Computed values

crystal	symmetry	system	method	remark	result	experiment
MgLa2ZrO6	R-3	+1.5% biaxial strain in the (0001) plane, other dimensions held	HSE06 hybrid DFT	-	calculated smallest direct gap 5.961 eV; median energy of the optical transitions 10.09 eV; energy relative to the unstrained cell 6.753 meV/atom; mean in-plane stress, positive in tension 5.774 GPa	-
BiSn2SbSe5	No. 36	-	r²SCAN0	-	calculated band gap 1.09 eV	-
TiCsSe2	No. 15	under biaxial strain of -1% in the (100) plane	PET-OMat-S (machine-learned potential)	-	volume 37.1 Å³/atom	-
V2TeSe6	P-31m	on the lattice of Sn2TeSe6	r²SCAN+D3(BJ)	-	magnetic moment 0.25 μB/atom	-
AlGa4BAs4Sb2	No. 8	-	HSE06 hybrid DFT	doubtful: it includes the strain energy of another functional's geometry	formation energy -0.27 eV/atom	-
GaAl2P3	P3m1	-	HSE06 hybrid DFT	-	volume 20.4 Å³/atom	-
AlPt2Lu	No. 225	lattice fixed to that of ScPt2Al	HSE06 hybrid DFT	-	density of states within about 0.2 eV of the Fermi level 0.326 states/eV per atom; mean Fermi velocity 9.817 10⁵ m/s	-
In4AuAg2	No. 12	-	vdW-DF3-opt1	-	formation energy -0.07 eV/atom	-
rock-salt aluminum phosphide	-	-	sX-LDA	-	density of states within about 0.2 eV of the Fermi level 0.276 states/eV per atom; mean Fermi velocity 7.477 10⁵ m/s	-
Al4Ag2PtIr	No. 99	uniaxial strain ε = +1.5% along [100]	MS-PBEl	-	volume 15.1 Å³/atom	-
In5Ni	No. 140	-	WC	-	calculated band gap 0.00 eV	-
AlFeRu2	No. 225	under biaxial strain of -1.6% in the (110) plane	DFT (PBEsol)	not the ground state	orbital moment of the most magnetic element 0.074 μB; energy relative to the unstrained cell 10.57 meV/atom; mean in-plane stress, positive in tension -8.336 GPa	-
Ta2WSi2C5	P3m1	-	PET-OMat-S (machine-learned potential)	-	volume 12.5 Å³/atom	-
ZnPt6Co4Fe	No. 25	-	HSE06 hybrid DFT	doubtful: the cell isn't fully relaxed	magnetic moment 1.22 μB/atom	-
Zn6MgSe5Te2	No. 160	-	r2SCAN meta-GGA	-	lattice constant a 4.122 Å; lattice constant c 71.14 Å; density 5.075 g/cm³; mean distance to the nearest neighbour 2.499 Å	-
C2Cl4N3P	Cmcm	-	MS0	-	calculated smallest direct gap 4.204 eV	-
Ag2CaGeS4	No. 121	uniaxial strain ε = -1.5% along [001]	r2SCAN meta-GGA	-	calculated band gap 0.42 eV	-
VGaO2	R-3m	-	DFT (PBEsol)	-	calculated band gap 0.00 eV	-
C9H5F3MoO3	No. 1	-	optB86b-vdW	doubtful	electron effective mass 8.56 m_e	-
VIn2F6	No. 12	↑↓↑↓ spin stacking of (010) planes	PBE0	-	magnetic moment 0.00 μB/atom	-
Hg2Sn5Se3Te4	No. 44	-	DFT (PBEsol)	-	formation energy -0.26 eV/atom	-
C2N4O4S3	No. 15	at a pressure of 4.5 GPa	SCAN+rVV10	-	hole mass (harmonic mean over directions) 2.144 m_e	-
Cu2CeLaSi2	No. 187	-	r2SCAN meta-GGA	doubtful	formation energy -0.65 eV/atom	-
C15 NbCo2	Fd-3m	-	MS2	-	density of states within about 0.2 eV of the Fermi level 1.411 states/eV per atom	-
orthorhombic iron disilicide	-	-	r2SCAN meta-GGA	-	lattice constant a 9.814 Å; lattice constant b 7.704 Å; lattice constant c 7.755 Å; density 5.075 g/cm³; mean distance to the nearest neighbour 2.310 Å; shortest distance from Fe to another atom 2.309 Å	a = 9.877, b = 7.8, c = 7.832 Å (300 K, neutron powder diffraction, on the paper's own axes), density = 4.75 g/cm³ (pycnometry)
Al2InAs3	No. 9	-	SCAN0	-	calculated band gap 2.89 eV	-
ZrGe	P63/mmc	started as wurtzite	SOGGA	-	volume 24.4 Å³/atom	-
Ga2Al4P5As	P3m1	-4.5% biaxial strain in the (0001) plane	DFT (PBEsol)	-	volume 19.4 Å³/atom	-
AlScTe3	No. 36	-	r²SCAN+D3(BJ)	-	hole mass (harmonic mean over directions) 0.338 m_e	-
Bi2Cu4AgNi5	No. 8	-	r2SCAN meta-GGA	-	mean distance from the Bi site to its 14 nearest neighbours 2.817 Å	-
Cu3W	No. 71	-	DFT (PBEsol)	-	density of states within about 0.4 eV of the Fermi level 0.613 states/eV per atom; shear modulus (Hill average) 46.24 GPa; Young's modulus (Hill average) 129.5 GPa; Poisson's ratio (Hill average) 0.400; longitudinal speed of sound in a polycrystal 4.719 km/s; transverse speed of sound in a polycrystal 1.923 km/s	-
AlB4N5	No. 82	-	DFT (PBEsol)	-	shear modulus (Hill average) 268.6 GPa; Young's modulus (Hill average) 635.0 GPa; elastic constant C11 646.5 GPa; elastic constant C12 145.8 GPa; elastic constant C13 198.8 GPa	-